{"formula": "Al2PAs", "sg": "R3m, #160", "xc": "DFT-PBEsol", "relative energy vs. I-42d ordering [meV atom⁻¹]": 5.267}
{"formula": "TaPtSi", "sg": "Pnma", "xc": "MS-B86bl", "enthalpy of formation [eV atom⁻¹]": -0.74}
{"formula": "Ga4ScY3O12", "sg": "Pm, #6", "xc": "hybrid DFT (HSE06)", "crystal density [g/cm3]": 6.064, "average nearest-neighbor distance [Å]": 2.015, "cell parameter a [Å]": 5.190, "lattice parameter b [Å]": 7.530, "c-axis length [Å]": 5.483, "β angle of the conventional unit cell [deg]": 90.19}
{"formula": "Ni12PtFeCo4", "sg": "P-1, #2", "case": "-2% axial strain in the [100] direction", "xc": "DFT (r2SCAN)", "mean atomic volume [Å^3/atom]": 10.9}
{"formula": "InMnRh2", "sg": "P4/mmm, #123", "xc": "AM05", "density of states N(E) averaged over approximately E_F ± 0.2 eV [states/eV per atom]": 0.713, "⟨v_F⟩ [10⁵ m/s]": 2.336, "near-E_F spin polarization [%]": 68.59, "maximum local spin moment [Bohr magnetons]": 3.658}
{"formula": "PdS2Br6", "sg": "P-1, #2", "xc": "GLLB-SC", "calculated direct band gap [eV]": 2.049}
{"formula": "Ga3Ti", "sg": "Pm-3m, #221", "xc": "DFT-PBEsol", "enthalpy of formation [eV atom⁻¹]": -0.37}
{"formula": "C16F8I2", "sg": "P21/c", "case": "at 4 GPa", "xc": "r2SCAN+D3(BJ)", "first-shell C bond distance (max.) [Å]": 1.408, "relative volume variation [%]": -16.08}
{"formula": "wurtzite HgTe", "sg": "P63mc", "xc": "DFT-PBEsol", "remark": "doubtful", "mean atomic volume [Å^3/atom]": 34.6, "measured": "HgTe (F-43m): volume 33.85 Å³/atom (diffraction)"}
{"formula": "GaInSSe", "sg": "Pmn21, #31", "case": "(001) in-plane biaxial strain of -2%", "xc": "DFT (LDA)", "remark": "doubtful: it relaxed to a cell whose proportions differ from the given one's by over 8%", "average electron effective mass [mₑ]": 0.18}
{"formula": "ZnCdS2", "sg": "P4/mmm, #123", "case": "in the unit cell of CdZnSe2", "xc": "N12", "Debye temperature derived from elastic moduli [K]": 227.3}
{"formula": "HgZnSSe", "sg": "P3m1", "xc": "DFT (r2SCAN)", "mean atomic volume [Å^3/atom]": 24.4}